* BaWO4 in #141: HSE06 hybrid DFT computed minimum direct band gap 6.12 eV
* KZn4P3 in P4/mmm: r2SCAN meta-GGA computed minimum direct band gap 0.55 eV
* RhIrO4 in #14: r2SCAN meta-GGA site magnetic moment (max.) 0.05 μ_B, Js 0.03 T, magnitude of the spin polarization at the Fermi level 1 %
* defect chalcopyrite MgGa2Se4: HSEsol computed minimum direct band gap 2.92 eV, ρ 4.58 g/cm³, formation energy with respect to competing phases -10 meV/atom [experimental value: band gap 2.96 eV (defect chalcopyrite-like, tetragonal, powder, 300 K, UV-Vis-NIR diffuse reflectance)]
* LiMnP in #70: r2SCAN+rVV10 computed E_gap 0.95 eV
* KN3 in #166: r2SCAN meta-GGA ρ 1.65 g/cm³, formation energy with respect to competing phases 23 meV/atom, atomisation energy per atom 3.97 eV atom⁻¹ [experimental value: KN3 (body-centred tetragonal, I4/mcm): density 2.04 g/cm³]
* NdHo3S6 in P21/m: r2SCAN meta-GGA cell volume per atom 23.4 A^3/atom
* Sr3ThAs2Te2 in #166, temperature: 300: Boltzmann equation in PET-MAD, on a structure that the potential relaxed and DFT didn't isotropic average of the lattice thermal conductivity κl at 300 K from MLP-based BTE calculations 3.37 W m⁻¹ K⁻¹, largest eigenvalue of the κl tensor at 300 K (MLIP + BTE) 3.60 W m⁻¹ K⁻¹, Boltzmann-transport lattice thermal conductivity κl along the poorest-conducting direction at 300 K from a machine-learned force field 2.91 W m⁻¹ K⁻¹, ratio of κL along the most conductive direction to that along the least conductive at 300 K (Boltzmann transport, ML interatomic potential) 1.24, isotropic average of κl at 300 K in the absence of isotopic disorder (MLFF-based Boltzmann transport calculation) 3.39 W m⁻¹ K⁻¹, phonon ⟨Γ/ω⟩ at 300 K (MLIP, BTE) 1.0 %
* CsRbF2 in #166: r2SCAN+rVV10 ρ 4.44 g/cm³, formation energy with respect to competing phases 5 meV/atom, atomisation energy per atom 3.76 eV atom⁻¹
* BaSr(O2)2 in #122: r2SCAN meta-GGA cell volume per atom 16.6 A^3/atom
* Rb2Te in Pbcm: r2SCAN meta-GGA net spin moment 0.00 μB per atom
* NiRh3Pt in #8: GGA-PBE formation energy from the elements -0.01 eV atom⁻¹
* BeTiN2 in #156: r2SCAN+rVV10 formation energy from the elements -1.49 eV atom⁻¹
* Sc5Hf5Co2Ni7 in #1: r2SCAN meta-GGA formation energy from the elements -0.36 eV atom⁻¹
* RbNi4O6 in R-3m: r2SCAN+rVV10 formation energy from the elements -1.18 eV atom⁻¹
* VBeGe in #194: r2SCAN meta-GGA net spin moment 0.00 μB per atom